* SiC (Cm): PBE cell volume per atom 10.6 Å^3/atom; vs measured: SiC (R3m): volume 10.33 Å³/atom (diffraction)
* PtPdSi (C2/m, No. 12): SevenNet-l3i5 (machine-learned potential) (remark: doubtful) cell volume per atom 15.7 Å^3/atom
* WC-type niobium nitride (P-6m2, No. 187): PBE cell volume per atom 10.9 Å^3/atom; vs measured: volume 10.44 Å³/atom (diffraction)
* PtSe<sub>2</sub>O<sub>5</sub> (C2/c, No. 15): rVV10 cell volume per atom 14.9 Å^3/atom
* SnGeSb<sub>2</sub>Te<sub>5</sub> (Cm, No. 8): PBE cell volume per atom 33.5 Å^3/atom
* ordered Sn<sub>0.5</sub>Si<sub>0.5</sub> (I-4m2, No. 119): LDA cell volume per atom 21.0 Å^3/atom
* Fe<sub>3</sub>Co<sub>2</sub>Pt (P2/m, No. 10): PBE cell volume per atom 12.5 Å^3/atom
* Fe<sub>3</sub>SSe<sub>2</sub> (P3m1, No. 156): PBE+D3(BJ) cell volume per atom 17.1 Å^3/atom